Calculated properties

At the LDA level, MgAgCl3 (P-31m) shows a calculated band gap of 3.07 eV.
According to MS0, BaSrLaTaO6 (Cm) has a calculated band gap of 4.13 eV.
According to HSE, a (10-10) slab of Cu2Al (~11 Å thick ({211} of the parent cubic lattice)) has a calculated band gap of 0.00 eV.
According to LDA, Sc5Ir4Pd (110) (P4/mmm) (4.5 Å thick layer) has a calculated band gap of 0.00 eV.
At the GGA-PBEsol level, B2 LaAg (110) (8.0 Å thick layer) shows a calculated band gap of 0.00 eV. Measurements on bulk LaAg (Pm-3m) find a band gap of 0 eV (a metal, no gap).
At the HISS level, the (11-20) surface of HgZn3S3Se (R3m) (7.8 Å film) shows a calculated band gap of 3.05 eV.
According to N12, HgZnSSe (Cm) has a calculated band gap of 0.38 eV.
At the r²SCAN level, ScSe (11-20) (P63/mmc) (3.7 Å thick layer) shows a calculated band gap of 0.00 eV.
According to r²SCAN, the (100) surface of BaCu2GaS4 (I-42m) (15.8 Å film) has a calculated band gap of 0.00 eV.
According to HSE, a (010) slab of Sc6Zn5Sn (~7 Å slab cut parallel to {110} of the cubic parent structure, with Mg occupying the outermost Sc sites) has a calculated band gap of 0.00 eV.
According to HSE12s, Ti2NbGe (P21/m) has a calculated band gap of 0.00 eV.
At the HSE level, Ta6Cr5Mn (Immm) shows a calculated band gap of 0.00 eV.